Computed values

Q: What does r²SCAN+rVV10 give for L12 CrPd3 [Pm-3m] (remark: not the ground state)?
A: The volume is 14.5 Å³ per atom.

Q: What does DFT (PBEsol) give for monoclinic PbSrBa₂S₄ [P2/m]?
A: The highest zone-centre vibration of the computed cell is 233.0 cm⁻¹.

Q: What does HSE06 hybrid DFT give for tetragonal InZnY₂ [I4/mmm]?
A: The volume is 24.9 Å³ per atom.

Task: estimate the DFT (PBEsol) result for monoclinic Mn₃MgSTe₃ [C2].
Answer: volume 26.7 Å³ per atom

Q: What does PET-OMAD-S (machine-learned potential) give for monoclinic GaAl₂MoSc₂ [C2/m] (+1.8% shear strain between [010] and [100])?
A: The lowest optical phonon at the zone centre (negative if imaginary) is 99.71 cm⁻¹.

Q: What does LDA+SOC give for tetragonal Al₂GaN₃ [I4/mmm] (+1.6% biaxial strain in the (001) plane, other dimensions held)?
A: The calculated band gap is 2.33 eV.
In the lab, Al2GaN3 (alloy, P63mc) shows a band gap of 4.87 eV (film, optical transmittance and reflectance).

Task: estimate the PET-MAD-S 1.6 (machine-learned potential) result for orthorhombic CdSnAsBi [I2₁2₁2₁].
Answer: volume 32.8 Å³ per atom

Q: What does PET-OMAD-S (machine-learned potential) give for 1T-PtTe₂?
A: The shear modulus (Hill average) is 23.65 GPa, the Young's modulus (Hill average) is 63.03 GPa, the elastic constant C11 is 149.9 GPa, the elastic constant C12 is 54.10 GPa, the elastic constant C13 is 51.48 GPa and the elastic constant C33 is 51.48 GPa.

Task: estimate the LAK result for monoclinic In₂Ag₂SeS₃ [Pm] (remark: doubtful: it includes the strain energy of another functional's geometry).
Answer: energy of formation -0.60 eV per atom

Task: estimate the r²SCAN+rVV10 result for orthorhombic Cr₂Cu₂SrBaAs₄ [C222] (remark: doubtful: it includes the strain energy of another functional's geometry).
Answer: energy of mixing from BaCuCrAs2 and SrCuCrAs2 in the I-4m2 structure 5.427 meV/atom

Q: What does DFT (PBEsol) give for TaHfMoS6 [P3m1] (on the lattice of TaTiMoS6)?
A: The density of states within about 0.2 eV of the Fermi level is 0.349 states/eV per atom.

Task: estimate the DFT (PBEsol) result for tetragonal InPt₂Mg [I4/mmm] (+3% biaxial strain in the (001) plane, other dimensions held).
Answer: lowest optical phonon at the zone centre (negative if imaginary) 66.29 cm⁻¹

Q: What does DFT (PBEsol) give for hexagonal TiSe [P6₃/mmc]?
A: The lowest optical phonon at the zone centre (negative if imaginary) is 175.1 cm⁻¹.

Q: What does PET-OMat-S (machine-learned potential) give for orthorhombic GaZn₄Ge [Pmmm] (remark: doubtful: it relaxed to a cell whose proportions differ from the given one's by over 8%)?
A: The bulk modulus is 60 GPa.

Q: What does DFT (PBEsol) give for rhombohedral Cu₃K₃P₂ [R-3m] (at 1 GPa)?
A: The volume is 21.8 Å³ per atom.
When Cu3K3P2 (R-3m) at ambient pressure is measured, the volume is 23.53 Å³/atom (diffraction).

Q: What does r2SCAN meta-GGA give for monoclinic Hg₅CdSe₂Te₄ [Cm] (remark: without LO-TO splitting)?
A: The top optical phonon is 161 cm⁻¹.

Q: What does DFT (PBEsol) give for Sc2ZrPt3 [Immm]?
A: The volume is 18.4 Å³ per atom.

Task: estimate the HISS result for orthorhombic MgHgCd₂Te₄ [Pmm2] (remark: without LO-TO splitting).
Answer: top optical phonon 257 cm⁻¹

Task: estimate the HSE06 hybrid DFT result for tetragonal AlInCu₂Se₄ [I-4] (+1.5% biaxial strain in the (001) plane).
Answer: lowest optical phonon at the zone centre (negative if imaginary) 59.27 cm⁻¹

Q: What does MS2 give for tetragonal Sn₂InMgBa [I-4m2]?
A: The density of states within about 0.2 eV of the Fermi level is 0.366 states/eV per atom.

Task: estimate the DFT (PBEsol) result for orthorhombic WPO₄ [Amm2].
Answer: bulk modulus 135 GPa

Q: What does DFT (PBEsol) give for tetragonal BiGa₂Co₄Nb₄Sb [I-4]?
A: The longitudinal speed of sound in a polycrystal is 5.636 km/s, the transverse speed of sound in a polycrystal is 3.086 km/s and the elastic Debye temperature is 403.5 K.

Task: estimate the HSE06+D3 result for alpha-HgS.
Answer: volume 25.4 Å³ per atom
Measurements on it find a volume of 23.55 Å³/atom (diffraction).

Q: What does optB88-vdW give for tetragonal Al₆NiCo₃Ti₂ [I4mm] (at 6 GPa)?
A: The density of states within about 0.4 eV of the Fermi level is 0.599 states/eV per atom.

Q: What does LAK give for B2 HfCo [Pm-3m] (remark: not the ground state)?
A: The energy of formation is -0.41 eV per atom.
When it is measured, the formation enthalpy is -95 kJ/mol (experimental value quoted from Guo and Kleppa).

Task: estimate the r2SCAN meta-GGA result for tetragonal Al₂PtIr [P4/mmm].
Answer: density 13.17 g/cm³, mean distance to the nearest neighbour 2.645 Å, lattice constant a 4.027 Å, lattice constant c 3.429 Å and mean distance from the Ir site to its 8 nearest neighbours 2.645 Å

Task: estimate the DFT (PBEsol) result for monoclinic CaSrBa₂O₄ [P2/m] (+1.8% shear strain between [100] and [010]) (remark: without LO-TO splitting).
Answer: top optical phonon 429 cm⁻¹

Q: What does r²SCAN+D3(BJ) give for ZrTe2 [R-3m]?
A: The density of states within about 0.2 eV of the Fermi level is 0.217 states/eV per atom and the mean Fermi velocity is 4.305 10⁵ m/s.

Q: What does evGW0@r²SCAN give for SrInGeH [P3m1]?
A: The calculated band gap is 0.98 eV.

Q: What does HSE06 hybrid DFT give for cubic ZnMnIn₂F₆ [Fm-3m] (+1% biaxial strain in the (110) plane)?
A: The calculated band gap is 3.75 eV.

Q: What does vdW-DF2 give for Sr3Al [P4/mmm]?
A: The volume is 42.3 Å³ per atom.

Q: What does DFT-LDA give for hexagonal Mo₂N [P6₃/mmc]?
A: The density of states within about 0.2 eV of the Fermi level is 0.810 states/eV per atom.